DFT results

Experimentally, BiB3O6 (C2) has a band gap of 4.55 eV (single crystal). According to G0W0 with spin-orbit coupling, alpha-BiB3O6 [C2, no. 5] has a calculated VBM–CBM gap of 5.98 eV.
Experimentally, CuN3 (I41/a) has a band gap of 4.17 eV. According to r2SCAN+rVV10, CuN3 [Cmcm] has a calculated VBM–CBM gap of 1.26 eV.